DFT results

chromium monosulfide (space group P6$_3$/mmc, No. 194) by BEEF-vdW (remark: not the ground state) → total magnetic moment per atom 1.8 μB per atom
PVO4 (space group I41/amd) by PBEsol+SOC → total magnetic moment per atom 0.3 μB per atom
NaMnSe$_2$ (space group I-4m2, No. 119) by vdW-DF-cx → total magnetic moment per atom 1.0 μB per atom
Ta2FeCoNi4 (space group Cmmm) by GGA-PBEsol → total magnetic moment per atom 0.3 μB per atom
NiCu (space group Pmmn, No. 59) by PBEsol+SOC → total magnetic moment per atom 0.1 μB per atom
SrMoF6 (space group I4/m), +2% uniaxial strain along [110] by r²SCAN → total magnetic moment per atom 0.2 μB per atom
MnRu$_2$As (space group Fm-3m, No. 225) by HSE → total magnetic moment per atom 1.0 μB per atom
ZrCo$_2$Ge (space group Immm, No. 71) by r²SCAN → total magnetic moment per atom 0.5 μB per atom
pyrochlore Lu$_2$V$_2$O$_7$ (space group Fd-3m, No. 227), under 3 GPa pressure by GGA-PBEsol → total magnetic moment per atom 0.2 μB per atom [measured: Lu2V2O7 (pyrochlore, Fd-3m) at ambient pressure: saturation moment per atom 0.169 μB (4.2 K)]
inverse Heusler Fe$_2$CoSi by HSE → total magnetic moment per atom 1.6 μB per atom [measured: saturation moment per atom 1.22 μB (polycrystal, 5 K, SQUID magnetometry at 5 T)]
Mo₂MnVPt₄ (space group Cmmm, #65) by GGA-PBEsol → total magnetic moment per atom 0.3 μB per atom
CaMn$_2$Bi$_2$ (space group P-3m1, No. 164) by WC (remark: not the ground state) → total magnetic moment per atom 1.9 μB per atom